DFT results

Task: estimate the PBE result for WSO₆ in R3̄, rhombohedral.
Answer: formation energy -1.22 eV per atom

Task: estimate the SevenNet-0 (machine-learned potential) result for ordered Sn₀.₅Ge₀.₅O₂ in Cmmm, orthorhombic.
Answer: volume 11.1 Å³ per atom

Task: estimate the r2SCAN+rVV10 result for AgCo₃ in Pm3̄m, cubic (remark: doubtful: it includes the strain energy of another functional's geometry).
Answer: energy of mixing from Ag and Co in the Fm-3m structure 331.5 meV/atom

Task: estimate the PBE result for Cu substituting for Ni (Cu(Ni)) in nickel monoaluminide in R3̄m, rhombohedral (biaxial ε_∥ = +1.6% in (0001) ({111} in cubic indices), 1/16 substitution).
Answer: lattice constant a 2.775 Å, lattice constant c 11.67 Å, mean distance from the doped site to its 12 nearest neighbours 2.660 Å and change in volume per atom 0.494 %

Task: estimate the HSE06@PBE result for a (110)-oriented rock-salt lithium chloride surface in Fm3̄m, cubic (19.7 Å slab).
Answer: calculated smallest direct gap 6.398 eV
Experiment gives bulk LiCl (rock salt, Fm-3m) a band gap of 9.4 eV (mostly low-temperature values).

Task: estimate the r²SCAN result for ordered In₀.₂₅Ga₀.₂₅Al₀.₅N in Cm, monoclinic.
Answer: volume 11.9 Å³ per atom

Task: estimate the rev-vdW-DF2 result for a nanosheet of MnCdCl₄ in P2/m, monoclinic (thickness of 2 layers).
Answer: largest spin moment on one atom 4.437 μB

Q: What does r2SCAN+D3(BJ) give for P substituting for S (P(S)) (site 2 of 4) in ordered W₀.₇₅Mo₀.₂₅S₂ in P6̄m2, hexagonal (sublattice concentration 1/24) (remark: doubtful)?
A: The calculated widest gap near the Fermi level is 0.526 eV.
As measured, W0.75Mo0.25S2 (alloy, P63/mmc) has a band gap of 2.27 eV (1 layer, 300 K, scanning tunnelling spectroscopy).